First-principles data

Hf2ZrV (space group Imm2) by PBE -> formation energy from the elements 0.1 eV per atom
Al$_{2}$ZnNiBe$_{2}$ (space group Pm, #6) by PET-OMat-S (machine-learned potential) -> formation energy from the elements 0.0 eV per atom
SnGeTe$_{2}$ (space group Cm, #8) by LDA -> formation energy from the elements -0.2 eV per atom
CuInO (space group Cmme, #67) by LDA (remark: doubtful: it includes the strain energy of another functional's geometry) -> formation energy from the elements -0.6 eV per atom
1T-manganese ditelluride (space group P-3m1, #164) by PET-OMat-S (machine-learned potential) (remark: doubtful: it includes the strain energy of another functional's geometry) -> formation energy from the elements -0.2 eV per atom [observed: MnTe2 (Pa-3): formation enthalpy -30 kcal/mol (298 K)]
CdCuO$_{2}$ (space group P3m1, #156) by MACE-MPA-0 (machine-learned potential) -> formation energy from the elements -0.8 eV per atom
CaBeS4 (space group P21/c) by PET-MAD-S 1.6 (machine-learned potential) -> formation energy from the elements -1.0 eV per atom
Ba2TiSnO6 (space group P4/mmm) by PBE -> formation energy from the elements -2.6 eV per atom
CuHgSTe (space group R3m, #160) by PET-OMat-S (machine-learned potential) -> formation energy from the elements -0.1 eV per atom
TaGeSi (space group P4/mmm, #123) by PBEsol -> formation energy from the elements -0.4 eV per atom
Ni$_{2}$CdGeO$_{5}$ (space group P4/nmm, #129) by PBE+U -> formation energy from the elements -1.5 eV per atom
tetragonal perovskite lead(II) titanate by PBEsol -> formation energy from the elements -2.4 eV per atom [observed: formation enthalpy -1194 kJ/mol (298 K, Kubaschewski's thermochemical tables)]
MoWSe$_{3}$Te (space group P3m1, #156) by r2SCAN+rVV10 -> formation energy from the elements -0.5 eV per atom
FePtPdNi (space group Cmmm) by LAK (remark: doubtful: it includes the strain energy of another functional's geometry) -> formation energy from the elements -0.1 eV per atom
B27 titanium monosilicide by PBEsol -> formation energy from the elements -0.9 eV per atom [observed: formation enthalpy -145 kJ/mol (direct reaction calorimetry)]
BiSb (space group F-43m) by PBEsol -> formation energy from the elements 0.3 eV per atom
NbW$_{3}$Ge$_{2}$Si$_{6}$ (space group C2/m, #12) by SevenNet-l3i5 (machine-learned potential) -> formation energy from the elements -0.3 eV per atom
Sn$_{3}$SiO$_{8}$ (space group R-3, #148) by optB88-vdW -> formation energy from the elements -2.0 eV per atom
Ni4GeSi (space group P-6m2) by PBE (remark: doubtful: it includes the strain energy of another functional's geometry) -> formation energy from the elements -0.4 eV per atom
ScInGa2O6 (space group R3), R3 order with 50% unlike pairs by MACE-MPA-0 (machine-learned potential) -> formation energy from the elements -2.3 eV per atom
GaIn2BSb4 (space group Pm) by r2SCAN -> formation energy from the elements 0.1 eV per atom
GaCuSi (space group P4/nmm, #129) by PBE -> formation energy from the elements 0.1 eV per atom
Cu6Cl5I (space group Cmmm) by PBE (remark: doubtful: it includes the strain energy of another functional's geometry) -> formation energy from the elements -0.2 eV per atom
TiZrHf$_{2}$Si$_{4}$ (space group Pm, #6) by PBEsol -> formation energy from the elements -0.9 eV per atom
Mn$_{3}$K$_{2}$Cs$_{2}$O$_{5}$ (space group P-1, #2) by PBE+U -> formation energy from the elements -1.7 eV per atom
HfGe$_{3}$O$_{8}$ (space group Amm2, #38) by LDA (remark: doubtful: it includes the strain energy of another functional's geometry) -> formation energy from the elements -2.3 eV per atom
ZrGeSiO$_{6}$ (space group P2, #3) by PBE -> formation energy from the elements -2.5 eV per atom
AlRe$_{2}$Y$_{2}$Sb (space group Amm2, #38) by RPBE (remark: doubtful: it includes the strain energy of another functional's geometry) -> formation energy from the elements -0.2 eV per atom
MgSiSb$_{2}$ (space group R3m, #160) by PET-OMAD-S (machine-learned potential) -> formation energy from the elements 0.1 eV per atom
TiMoB4 (space group Pmmm) by PBEsol -> formation energy from the elements -0.8 eV per atom
Ga$_{3}$InSc$_{2}$N$_{6}$ (space group Pm, #6) by MACE-MPA-0 (machine-learned potential) -> formation energy from the elements -0.6 eV per atom
FeRuSr$_{2}$O$_{6}$ (space group P4/mmm, #123) by r2SCAN (remark: doubtful: it includes the strain energy of another functional's geometry) -> formation energy from the elements -2.2 eV per atom